Simulation summary

cadmium indate (Pnma, No. 62) / LDA / incompressibility: 163 GPa
Ti5Si5Se4S (P4/n, No. 85) / r2SCAN / mean atomic volume: 16.3 Å³/atom
MgMn4N5 (R-3m) / r2SCAN / enthalpy of formation: -0.68 eV/atom
ReGe2 (Pnma, No. 62) / r2SCAN / enthalpy of formation: 0.15 eV/atom; vs observed: ReGe2 (phase not stated): formation enthalpy = -8.37 kJ/mol, or -0.0289 eV/atom (vapor-tension measurements)
SnSeS (R3m, No. 160) / vdW-DF-cx / ρ_calc: 5.13 g/cm3 / energy relative to competing phases: 21 meV per atom
SnPd6Co3Fe2 (P4/mmm, No. 123) / r2SCAN / shear modulus μ: 71 GPa / Young's modulus E: 188 GPa
RbCsC2O4 (P2_1/c, No. 14) / r2SCAN+rVV10 / mean atomic volume: 17.7 Å³/atom
KNaPd2P4 (P-1) / r2SCAN / mean atomic volume: 18.4 Å³/atom
Li2NH3Te (C2/m, No. 12) / G₀W₀@r2SCAN / computed fundamental band gap from G₀W₀: 4.15 eV
Sn2SbSe6 (P-31m, No. 162) / r2SCAN+rVV10 / net spin moment: 0.00 μ_B/atom
KBa3Al5SiO12Te (P2) / r2SCAN / enthalpy of formation: -3.12 eV/atom
BeSi3As2 (I-4m2, No. 119) / HSE06 with spin-orbit coupling / computed electronic band gap: 1.05 eV
Ta4RbCsO10F2 (I-4m2, No. 119) / HSE06 / computed electronic band gap: 5.15 eV
SnAs2O7 (P2_1/c, No. 14) / r2SCAN / mean atomic volume: 14.0 Å³/atom
BiAl2Ti4 (P4/nmm, No. 129) / r2SCAN / enthalpy of formation: -0.34 eV/atom
LiMgMnIn12Al2As16 (Fmm2), (131) surface / r2SCAN+rVV10 / surface energy γ: 0.87 J m⁻²
PdRhSi (F-43m, No. 216) / r2SCAN / Wulff-shape surface energy Σγ_hkl A_hkl/ΣA_hkl: 1.73 J m⁻² / relative area of the most exposed facet family in the Wulff construction: 53 % / Wulff shape flatness: 1 / elongation ratio of the Wulff shape: 1 / particle sphericity from the Wulff construction: 0.94 / formation energy of a 5 nm nanoparticle: -0.551 eV/atom
MoGd2O6 (C2/c, No. 15) / r2SCAN+rVV10 (remark: the magnetic order is undecided) / net spin moment: 0.00 μ_B/atom
GdAg4Ir3S8O32 (C2/m, No. 12), (201) facet / r2SCAN (remark: may be polar) / surface energy γ: 0.44 J m⁻²
potassium metagallate (I-42d, No. 122) / HSE06 / computed electronic band gap: 4.89 eV
Ti7Nb2N9 (R-3m) / r2SCAN / mean atomic volume: 9.8 Å³/atom
BaSiN2 (Cmce, No. 64) / HSE06 / computed electronic band gap: 4.14 eV; vs observed: band gap = 4.1 eV (powder, diffuse reflectance)
WFeBa2O8 (I-4, No. 82), neutral O-site vacancy / r2SCAN / net magnetic moment of the vacancy supercell relative to the pristine supercell: 0.00 μB
Cd2Ti (P-3m1, No. 164), face: (0 0 1) / a learned potential, on slabs that it relaxed and DFT didn't / area-weighted surface energy of the Wulff shape (MLIP-relaxed slabs, no DFT relaxation): 1.03 J m⁻² / surface area share of the dominant form in the equilibrium morphology (slabs relaxed by ML potential, not DFT): 52 % / flatness of the Wulff construction from slabs optimized with a machine-learned interatomic potential and not with DFT: 1 / elongation of the equilibrium crystal shape from slabs relaxed with a machine-learned potential rather than DFT: 1.03 / equilibrium morphology sphericity (slabs optimised by ML potential, not by DFT): 0.92 / A({001})/A_total in the Wulff construction (slabs relaxed by MLIP only, not DFT): 17 %